Compound, Space group, Case, Functional, Remark, Result, experimental value
Y3Rh2Sb3, P21/m, (102) surface, r2SCAN, perhaps lowered by a distortion, E_surf 1.12 J/m2, -
Mg3BeFe8O16, "P63mc, hexagonal", -, r2SCAN, -, "maximum local magnetic moment 3.88 μ_B; μ_0M 0.81 T; lowest energy among non-FM spin configurations, referenced to FM -206 meV per magnetic atom", -
Zr4PtSi4, "P21/c, monoclinic", (10-1) surface, r2SCAN, -, E_surf 1.65 J/m2, -
Mn5Fe2S8, "Cm, monoclinic", -, r2SCAN, -, magnetization allowing for noncollinear spins 0.39 T; stabilisation of the most favourable collinear or non-collinear magnetic structure with respect to FM 335 meV per magnetic atom, -
bcc Sn, "Im-3m, cubic", spin-paired calculation, r²SCAN+rVV10, -, V/N 26.4 Å^3/atom, Sn (I41/amd): volume 27.05 Å³/atom (diffraction)
Au5BO4, "P1, triclinic", -, r2SCAN, -, V/N 14.6 Å^3/atom, -
VOBr, "Pmmn, orthorhombic", (001) surface, r²SCAN+rVV10, -, ionization potential 5.78 eV, -
V2CrH6, "Immm, orthorhombic", -, PBEsol, -, K_0 170 GPa, -